Computed values

## cubic strontium zirconium oxide SrZrO₃ [Pm3̄m], with the lattice vectors of SrTiO₃
LAK results
lowest zone-centre optic mode frequency (negative when imaginary): -134.1 1/cm

## monoclinic ordered Ta₀.₅Nb₀.₅GeSi [Cm]
PBE results
enthalpy of formation: -0.30 eV per atom

## tetragonal TiCo₂Al₂ intermetallic [I4/mmm], +2% (001) biaxial strain
LAK results
electronic density of states near the Fermi level (within about 0.2 eV): 0.834 states/eV per atom
spin polarization P close to the Fermi level: -47.57 %
largest local spin magnetic moment μ_spin: 1.816 μB

## orthorhombic sodium copper iron fluoride Na₄Cu₃FeF₁₂ [Amm2]
PBE+U results
average volume per atom: 13.5 Å³/atom

## rhombohedral cobalt nickel silicide Co₃NiSi₈ [R3̄m], -3% (0001) biaxial strain, out-of-plane dimension fixed
PBEsol results
mean nearest-neighbour (NN) spacing: 2.246 Å
shortest bond length from Si to its first coordination sphere: 2.231 Å
longest Si–neighbour distance in the first coordination sphere: 2.622 Å

## tetragonal barium yttrium copper oxide BaYCu₂O₅ [P4/mmm], -1.5% (001) biaxial strain
r2SCAN results
cell length a: 3.804 Å
unit-cell parameter c: 7.557 Å
ρ_calc: 6.580 g cm⁻³
mean nearest-neighbour (NN) spacing: 2.075 Å
shortest bond length from Cu to its first coordination sphere: 1.932 Å
longest Cu–neighbour distance in the first coordination sphere: 2.022 Å

## orthorhombic barium titanium tin oxide Ba₃Ti₂SnO₉ [Cmmm], -2% (001) biaxial strain
MACE-MPA-0 (machine-learned potential) results
energy difference ΔE with respect to the unstrained lattice: 10.72 meV per atom
average in-plane stress (σxx + σyy)/2 (tensile > 0): -6.641 GPa

## rhombohedral In₄P₂NSb [R3m]
r2SCAN results
average volume per atom: 25.1 Å³/atom

## orthorhombic ordered In₀.₈Ga₀.₂P [Imm2], [001] axis strained uniaxially by +1.5%
PBEsol results
mh* (harmonic average over directions): 0.125 m₀
energy difference ΔE with respect to the unstrained lattice: 1.071 meV per atom
axial stress under uniaxial loading (tensile positive): 0.974 GPa

## LuSi2 [P6/mmm], +0.5% biaxial strain in the (0001) plane
PBE results
lowest zone-centre optic mode frequency (negative when imaginary): 142.9 1/cm

## 2H-MoTe₂ [P6₃/mmc], [112̄0] axis strained uniaxially by -2%
r2SCAN+rVV10 results
lowest zone-centre optic mode frequency (negative when imaginary): 23.31 1/cm

## hexagonal indium telluride InTe [P6₃/mmc], -3.6% (0001) biaxial strain, out-of-plane dimension fixed
PBE+D3(BJ) results
energy difference ΔE with respect to the unstrained lattice: 21.97 meV per atom
average in-plane stress (σxx + σyy)/2 (tensile > 0): -2.863 GPa

## TaWN2 [P3m1], +2% uniaxial strain along [0001]
r2SCAN results
electronic density of states near the Fermi level (within about 0.2 eV): 0.781 states/eV per atom
Fermi velocity averaged over the Fermi surface: 2.552 10⁵ m/s
energy difference ΔE with respect to the unstrained lattice: 5.048 meV per atom
axial stress under uniaxial loading (tensile positive): 6.409 GPa

## Ba2RuSnO6 [P4/mmm], -2% uniaxial strain along [100]
PET-OMat-S (machine-learned potential) results
energy difference ΔE with respect to the unstrained lattice: 3.604 meV per atom
axial stress under uniaxial loading (tensile positive): -4.179 GPa

## Ge4SSe3 [Pm], -2.4% biaxial strain in the (001) plane
rev-vdW-DF2 results
remark: doubtful: the gap is so narrow that the bands may be inverted
mh* (harmonic average over directions): 0.270 m₀

## trigonal ordered MoS₀.₅Se₁.₅ [P3m1]
LDA results
average volume per atom: 18.7 Å³/atom

## orthorhombic In₄N₃As [Amm2]
PBE results
longest As–neighbour distance in the first coordination sphere: 2.534 Å

## tetragonal Ga₄NP₃ [P4̄m2], shear strain of +4.5% between the [100] and [001] directions
GFN1-xTB (tight binding) results
lowest zone-centre optic mode frequency (negative when imaginary): 76.70 1/cm

## zinc-blende SnC [F-43m]
LDA results
remark: without LO-TO splitting
highest Γ-point phonon frequency: 566 1/cm

## ZrHfGe2Si2 [C2]
PBEsol results
cell length a: 5.110 Å
lattice parameter b: 8.710 Å
unit-cell parameter c: 5.174 Å
ρ_calc: 7.812 g cm⁻³
mean nearest-neighbour (NN) spacing: 2.670 Å
β (conventional cell): 119.6 degrees

## orthorhombic AsTaO₄ [Cmmm]
PBE results
cell length a: 6.805 Å
lattice parameter b: 7.010 Å
unit-cell parameter c: 3.135 Å
ρ_calc: 7.103 g cm⁻³
mean nearest-neighbour (NN) spacing: 2.020 Å

## hexagonal potassium zinc selenide K₆ZnSe₄ [P6₃mc]
HSE06@PBE results
calculated lowest direct bandgap: 2.547 eV

## tetragonal scandium barium tantalum oxide ScBa₂TaO₆ [P4/mmm], ordered P4/mmm structure with 67% unlike-atom pairs
HSE06 results
remark: doubtful: it includes the strain energy of another functional's geometry
energy relative to the Pmm2 ordering: -37.44 meV per atom

## CsRbFe4As4 [Cmmm], -1.2% biaxial strain in the (100) plane
LDA results
DOS at the Fermi level: 0.932 states/eV per atom
spin polarization P close to the Fermi level: -73.50 %
largest local spin magnetic moment μ_spin: 1.007 μB

## trigonal Zn₃S₂Te [P3m1], +2% (0001) biaxial strain, out-of-plane dimension fixed
LDA results
mean nearest-neighbour (NN) spacing: 2.363 Å
shortest bond length from Te to its first coordination sphere: 2.539 Å
longest Te–neighbour distance in the first coordination sphere: 2.612 Å

## cubic NaMgNdHg intermetallic [F4̄3m], [001] axis strained uniaxially by +2%
r2SCAN results
remark: not the ground state
average volume per atom: 27.8 Å³/atom

## monoclinic tantalum arsenide TaAs₂ [C2/m], +1.6% (010) biaxial strain, out-of-plane dimension fixed
PET-OMAD-S+D3(BJ) (machine-learned potential) results
energy difference ΔE with respect to the unstrained lattice: 10.21 meV per atom
average in-plane stress (σxx + σyy)/2 (tensile > 0): 5.716 GPa

## PbSe [Pm-3m]
PBEsol results
remark: doubtful
electronic density of states near the Fermi level (within about 0.4 eV): 0.389 states/eV per atom

## bcc Fe [Im3̄m], under 2 GPa pressure
r2SCAN results
average volume per atom: 11.6 Å³/atom
expt.: Fe (Im-3m) at ambient pressure: volume 11.78 Å³/atom (diffraction)

## trigonal ordered In₀.₂₅Ga₀.₇₅Se₀.₅S₀.₅ [P3m1]
r2SCAN+D4 results
calculated energy band gap: 1.53 eV

## Mo2S3Se [C2/m], -0.8% biaxial strain in the (100) plane
PBE+D3(BJ) results
longest S–neighbour distance in the first coordination sphere: 2.399 Å
perpendicular strain ε⊥ along the (100) normal: 0.301 %

## trigonal yttrium lutetium fluoride YLu₂F₉ [P3̄m1]
SevenNet-l3i5 (machine-learned potential) results
average volume per atom: 14.3 Å³/atom